Calculated properties

In experiments on bulk Ca2CuO2Cl2 (I4/mmm), the optical gap is 2.04 eV (charge-transfer peak in steady-state reflectivity at room temperature). Calculations on the (100) surface of Ca2CuO2Cl2 [I4/mmm] (5.7 Å film) with HSEsol yield a theoretical VBM–CBM gap of 0.00 eV.

In experiments on Al2O3 (phase not stated), the band gap is 9.0 eV. Calculations on Al2O3 [No. 14] with GGA-PBEsol yield a theoretical VBM–CBM gap of 4.24 eV.

With HSE06 hybrid DFT, we obtain for the (100) surface of CsNa2TaS4 [I-42m] (3.6 Å film) a theoretical VBM–CBM gap of 3.23 eV.

Calculations on the (100) surface of Sc2ZrO [Cmmm] (7.2 Å film) with GGA-PBEsol yield a theoretical VBM–CBM gap of 0.00 eV.

With HISS, we obtain for the (10-11) surface of Fe2Sb3 [R-3c] (7.8 Å film) a theoretical VBM–CBM gap of 0.00 eV.

With GGA-PBEsol, we obtain for Au3Ag2In [P2/m] a theoretical VBM–CBM gap of 0.00 eV.

With HSE06 hybrid DFT, we obtain for the (11-20) surface of HfZrCTe [P-3m1] (7.0 Å film) a theoretical VBM–CBM gap of 0.00 eV.

With GGA-PBEsol, we obtain for the BaCu2Si (100) surface [No. 59] (8.3 Å thin film) a theoretical VBM–CBM gap of 0.00 eV.